Calculated properties

formula & symmetry & system & method & remark & result & observed \\
\hline
Cs2ZnF5 & P4/mmm & - & LDA & - & formation enthalpy -2.51 eV atom⁻¹ & - \\
K2GeSeTe & P21/m & - & HISS & - & harmonic average of the effective mass of holes over crystal directions 0.458 m0 & - \\
VFe$_2$Cu & I$\bar{4}$m2 & same cell size and shape as VCuPd$_2$ & r2SCAN & doubtful & total magnetic moment per atom 0.80 μB per atom & - \\
Ti2SSeTe2 & P3m1 & - & LDA & - & density of electronic states g(E) within roughly 0.2 eV on either side of the Fermi level 0.470 states/eV per atom & - \\
Sn$_4$S$_5$ & I4/m & - & HSEsol & without LO-TO splitting & top zone-centre optical mode 212 1/cm & - \\
CsZnAs & P$\bar{6}$m2 & - & PBEsol & - & Θ$_D$ (elastic) 220.3 K & - \\
LuGe$_2$NbO$_8$ & I$\bar{4}$ & - & PET-MAD-S 1.6+D3(BJ) (machine-learned potential) & - & bulk modulus 208 GPa & - \\
Ti$_8$Mo$_2$CoNi & I4/mmm & - & PET-OMat-S (machine-learned potential) & without LO-TO splitting & top zone-centre optical mode 256 1/cm & - \\
ZnGeTe2 & R3m & - & rev-vdW-DF2 & - & harmonic average of the effective mass of holes over crystal directions 0.601 m0; G$_H$ 18.75 GPa; aggregate Young's modulus Y (VRH) 48.45 GPa; elastic stiffness constant C$_{11}$ 67.33 GPa; elastic stiffness constant C$_{12}$ 28.44 GPa & - \\
NbSiP & P4/nmm & - & PBEsol & - & density of electronic states g(E) within roughly 0.2 eV on either side of the Fermi level 0.222 states/eV per atom & - \\
KTlBr2 & P4/mmm & - & PBEsol & - & shear sound speed (polycrystalline) 1.274 km/s; Θ$_D$ (elastic) 129.5 K & - \\
PtGe & P4/nmm & - & PBEsol & - & crystal density 14.13 g/cm3; mean NN distance 2.537 angstrom; lattice parameter a 3.517 angstrom; cell length c 5.085 angstrom; average Pt-site bond length (13 nearest neighbors) 2.940 angstrom & - \\
TaV$_2$SiC$_4$ & P3m1 & (10$\bar{1}$0) biaxial strain, ε = -1% & HSE06 & - & density of electronic states g(E) within roughly 0.2 eV on either side of the Fermi level 0.411 states/eV per atom; elastic strain energy 2.844 meV per atom; ⟨σ$_∥$⟩ (tension positive) -4.003 GPa & - \\
In$_3$Ga$_5$Se$_5$S$_3$ & P3m1 & at 3 GPa & HSE06+D3(BJ) & - & calculated VBM–CBM gap 1.47 eV & - \\
Ga$_4$PAs$_3$ & R3m & - & HSE06 & doubtful: it includes the strain energy of another functional's geometry & formation enthalpy -0.47 eV atom⁻¹ & - \\
AgInGeTe$_4$ & I$\bar{4}$ & - & r2SCAN & doubtful & electron effective mass m* 0.71 m0 & - \\
MgCu3In2 & P-3m1 & - & r2SCAN & - & bulk resistivity × MFP, c direction 11.22 10⁻¹⁶ Ω m² & - \\
rhombohedral lanthanum gallium oxide & R$\bar{3}$c & - & B1WC & - & calculated VBM–CBM gap 5.21 eV & LaGaO3 (Pnma): band gap = 4.4 eV \\
zirconium orthogermanate & I4$_1$md & same cell size and shape as ZrPbO$_4$ & evGW0@r2SCAN & - & calculated smallest direct gap 2.575 eV & - \\
Y$_3$AgZn$_2$ & P$\bar{3}$m1 & - & PET-OMAD-S (machine-learned potential) & without LO-TO splitting & top zone-centre optical mode 148 1/cm & - \\
Pt$_2$Cu$_5$Ni & I4/mmm & - & HSEsol & doubtful: the average over energy may be far from the value at the Fermi level itself, and can even change the other way & density of electronic states g(E) within roughly 0.2 eV on either side of the Fermi level 0.348 states/eV per atom & - \\
Rb$_2$ZrCl$_2$I$_4$ & C2/m & - & r2SCAN & - & formation enthalpy -1.79 eV atom⁻¹ & - \\
CuAu-ordered copper indium disulfide & P$\bar{4}$m2 & +1% biaxial (001) strain at constant perpendicular cell length & r2SCAN+D3(BJ) & - & elastic strain energy 1.703 meV per atom; ⟨σ$_∥$⟩ (tension positive) 1.607 GPa & - \\
Heusler HfPd2Sn & Fm-3m & - & BEEF-vdW & - & average volume per atom 18.2 Å3/atom & - \\
Au$_2$SnInSb & P3m1 & - & PBEsol & - & bulk modulus 75 GPa & - \\
Ag$_2$Bi$_2$SeSF$_4$ & Amm2 & - & PBE0+SOC & - & max. Γ phonon freq. (computed cell) 387.3 1/cm & - \\
Mg2PdAg & P4/mmm & - & LDA & - & density of electronic states g(E) within roughly 0.2 eV on either side of the Fermi level 0.333 states/eV per atom & - \\
Mg2CdZnSe4 & R3m & - & r2SCAN & - & formation enthalpy -1.01 eV atom⁻¹ & - \\
TiNiCuAl & F$\bar{4}$3m & (001) biaxial strain, ε = +1% & EAM (force field) & - & elastic strain energy -0.051 meV per atom; ⟨σ$_∥$⟩ (tension positive) -0.004 GPa & - \\
Mg$_3$Cd$_3$Se$_2$Te$_4$ & P3m1 & (0001) biaxial strain, ε = -1% & LDA & - & elastic strain energy 1.506 meV per atom; ⟨σ$_∥$⟩ (tension positive) -0.784 GPa & - \\
BeCuAgGeTe4 & I-4 & - & MACE-MPA-0 (machine-learned potential) & - & elastic stiffness constant C$_{44}$ 21.29 GPa; ν$_{VRH}$ 0.340; longitudinal sound velocity v$_l$ (polycrystalline) 3.394 km/s; shear sound speed (polycrystalline) 1.673 km/s; Θ$_D$ (elastic) 184.1 K & - \\
rutile tin(IV) oxide & - & - & PBEsol & - & lowest optical phonon frequency at Γ (imaginary shown as negative) 103.2 1/cm; lattice thermal conductivity at 300 K, averaged over x, y and z 38.23 W m-1 K-1; lattice contribution to the thermal conductivity normal to the c axis at 300 K 31.96 W m-1 K-1; lattice thermal conductivity in the c direction at 300 K 50.77 W m-1 K-1; average κ$_L$ at 300 K (isotopically pure) 40.31 W m-1 K-1 & thermal conductivity = 30.3 W/(m K) (ceramic, 311 K, 98% SnO2, bulk density 6.62 g/cm3), thermal conductivity = 55 W/(m K) (rutile, in the basal plane), thermal conductivity = 98 W/(m K) (along c, 300 K) \\